DFT results

BAs (P6_3/mmc), two-dimensional structure, layer count 1 by rev-vdW-DF2 => calculated energy gap 0.80 eV; vs measured: bulk BAs (cubic, F-43m): band gap = 1.81 eV
Hf2ZrSe6 (C2/m), two-dimensional structure, 2L by HSE06 => calculated energy gap 1.00 eV
Sb2Se2Te (R3m), two-dimensional structure, 2L by HSE06 => calculated energy gap 0.53 eV
fcc Ag, (001)-oriented surface, 10.1 Å thick by WC => calculated energy gap 0.00 eV; vs measured: bulk Ag (Fm-3m): band gap = 0 eV (a metal, no gap)
B1 TiC by SCAN => calculated energy gap 0.00 eV
Cd2Zn3S3Se2 (R3m), (11-20)-oriented surface, 8.0 Å thick by HSE06 => calculated energy gap 3.08 eV
Mn2NiZn (P4/mmm), (110)-oriented surface, 6.1 Å thick by PBEsol => calculated energy gap 0.00 eV
alpha-AlH3 by revPBE+D3(BJ) => calculated energy gap 2.22 eV; vs measured: optical gap = 3.72 eV (powder, UV-vis diffuse reflectance absorption edge)
ferroelectric orthorhombic ZrO2, (010)-oriented surface, 10.2 Å thick by PBE => calculated energy gap 3.23 eV; vs measured: ZrO2 (phase not stated): band gap = 5.8 eV (gate oxide)
Li2TaNbO6 (R-3) by LDA (remark: doubtful: the cells may differ in a second way, such as a distortion that only some of them made, so their differences needn't come from the stated change) => calculated energy gap 2.73 eV
Ce2SnSiO8 (I-4m2) by r2SCAN0 => calculated energy gap 3.93 eV
NbMoS4 (Cm), sheet, 3 layers by vdW-DF-C09 => calculated energy gap 0.00 eV
LiInS2 (R3m), (11-20)-oriented surface, 5.6 Å thick by PBEsol => calculated energy gap 2.17 eV; vs measured: bulk LiInS2 (orthorhombic wurtzite-type (beta-NaFeO2 type), Pna21): band gap = 3.57 eV (single crystal, 300 K, optical absorption edge)
ScGaAlN3 (I4mm) by r2SCAN => calculated energy gap 1.26 eV
ZnBi (Pbca), (001)-oriented surface, 8.2 Å thick by LDA (remark: doubtful: the gap is so narrow that the bands may be crossed or inverted) => calculated energy gap 0.10 eV
trigonal Te (P3_121), (0001)-oriented surface, 8.0 Å thick by PBE+D3(BJ) => calculated energy gap 0.00 eV; vs measured: bulk Te (P3121): band gap = 0.34 eV (300 K)
D019 WCo3 (P63/mmc) by PBEsol => calculated energy gap 0.00 eV
corundum-type Rh2O3, (0001)-oriented surface, 4.6 Å thick by LDA => calculated energy gap 0.00 eV; vs measured: bulk Rh2O3 (I, R-3c): band gap = 1.4 eV
FeB-type HfSi, (100)-oriented surface, 17.1 Å thick by r2SCAN => calculated energy gap 0.00 eV
AlBP2 (P-4m2) by WC => calculated energy gap 0.53 eV
ScTaO4 (C2/c), (010)-oriented surface, 16.2 Å thick by r2SCAN => calculated energy gap 4.07 eV
In4As3Sb (P3m1), (11-20)-oriented surface, 6.7 Å thick by PBE+D3(BJ) => calculated energy gap 0.94 eV
hexagonal diamond Sn, (0001)-oriented surface, H-terminated 15.2 Å slab by revPBE+D3(BJ) => calculated energy gap 0.00 eV; vs measured: bulk Sn (α): band gap = 0.0 eV (0 K, direct)
TiCoCuAl (Pmm2), (110)-oriented surface, 6.5 Å thick by PBEsol => calculated energy gap 0.00 eV